DFT results

Within r²SCAN, Cr2Mn2NiO8 (Imm2, no. 44) is found to have a net magnetic moment μ of 0.77 μ_B/atom.
MnLiP (P4/nmm, no. 129) was studied in r²SCAN, where its mean atomic volume equals 15.8 Å^3/atom.
As measured, CuAg7As4O14Cl (Cc) has a volume of 14.18 Å³/atom (diffraction). Within r²SCAN, CuAg7As4O14Cl (Cc, no. 9) is found to have a mean atomic volume of 14.2 Å^3/atom.
AsTeS (Pba2, no. 32) was studied in r2SCAN+D4, where its heat of formation equals -0.03 eV atom⁻¹.